DFT results

Within DFT-PBEsol, zinc-blende CdTe (F-43m) is found to have a volume of 34.2 Å^3/atom. Experiment gives it a volume of 34.01 Å³/atom (diffraction).

IrLa$_2$ (Pnnm) was studied in DFT-r2SCAN, where its volume equals 33.7 Å^3/atom.

Within HSEsol, TiZrHf$_2$O$_8$ (Cmm2) is found to have a volume of 11.8 Å^3/atom.

Zn$_2$SrO$_3$ (Cmmm) was studied in CHGNet 0.3.0 (machine-learned potential), where its volume equals 14.4 Å^3/atom.

Zn$_4$MgO$_5$ (I4/mmm) was studied in DFT-HSE06, where its volume equals 9.7 Å^3/atom.

Within DFT-r2SCAN, MgZnPbSnS4 (P2/m) is found to have a volume of 21.2 Å^3/atom.

Within DFT-PBEsol, ThCdLi$_2$Te$_4$ (P2/m) is found to have a volume of 27.8 Å^3/atom.

reidite-type HfSiO$_4$ was studied in DFT-PBEsol, where its volume equals 9.7 Å^3/atom. When HfSiO4 (I41/amd) is measured, the volume is 10.73 Å³/atom (diffraction).

Within DFT-HSE06, Zn$_2$Hg$_2$MgTe$_5$ (Imm2) is found to have a volume of 32.4 Å^3/atom.

rocksalt YN (Fm-3m) (uniaxially strained by -1.5% along [001]) was studied in PET-OMAD-S (machine-learned potential), where its volume equals 14.2 Å^3/atom. Measurements on unstrained YN (Fm-3m) find a volume of 14.65 Å³/atom (diffraction).

MgTe (F-43m) was studied in DFT-r2SCAN, where its volume equals 33.8 Å^3/atom. Experiment gives MgTe (P63mc) a volume of 32.42 Å³/atom (diffraction).

In$_3$N$_2$P (P3m1) (uniaxially strained by +3% along [11-20]) was studied in SevenNet-0 (machine-learned potential), where its volume equals 19.3 Å^3/atom.

WVTi (P3m1) was studied in MACE-MPA-0 (machine-learned potential), where its volume equals 15.2 Å^3/atom.

CuNiIrBa (R3m) ((0001) biaxial strain, ε = -0.8%) was studied in DFT (LDA), where its volume equals 19.5 Å^3/atom.

Within DFT-PBEsol, WZn$_2$MgN$_4$ (I-42m) is found to have a volume of 12.3 Å^3/atom.

ZnAgCaSi$_2$ (I-4m2) was studied in rev-vdW-DF2, where its volume equals 18.4 Å^3/atom.

Zn$_4$CdS$_4$Te (R3m) was studied in r2SCAN+rVV10, where its volume equals 22.1 Å^3/atom.

TiZr$_2$NbN$_4$ (Pmm2) was studied in DFT-PBEsol, where its volume equals 10.8 Å^3/atom.

Nb$_3$HfSi$_2$C$_6$ (P3m1) was studied in DFT-PBEsol, where its volume equals 13.0 Å^3/atom.

Within DFT-r2SCAN, ZnMgS$_2$ (Pmc2$_1$) is found to have a volume of 21.1 Å^3/atom.

Nb$_2$MgO$_6$ (P2$_1$/c) was studied in DFT-PBEsol, where its volume equals 11.9 Å^3/atom. Experimentally, Nb2MgO6 (Pbcn) has a volume of 11.31 Å³/atom (diffraction).

In$_2$Mg$_2$IBr$_3$Cl$_2$ (Fmmm) was studied in DFT-PBEsol, where its volume equals 28.2 Å^3/atom.

Within PET-MAD-S 1.6 (machine-learned potential), SnNi (P6$_3$/mmc) (uniaxially strained by -0.75% along [0001]) is found to have a volume of 16.9 Å^3/atom. As measured, unstrained SnNi (P63/mmc) has a volume of 18.18 Å³/atom (diffraction).

AgPt$_2$ (I4/mmm) was studied in DFT-r2SCAN, where its volume equals 15.9 Å^3/atom.